Benchmark for LaGe3 (R-3m)

### Lattice constant c
| source | value | notes |
|---|---|---|
| PBEsol | 21.77 Å | calculated |
| experiment | 22.272 Å | powder X-ray diffraction |

### Lattice constant a
| source | value | notes |
|---|---|---|
| PBEsol | 6.337 Å | calculated |
| experiment | 6.376 Å | powder X-ray diffraction |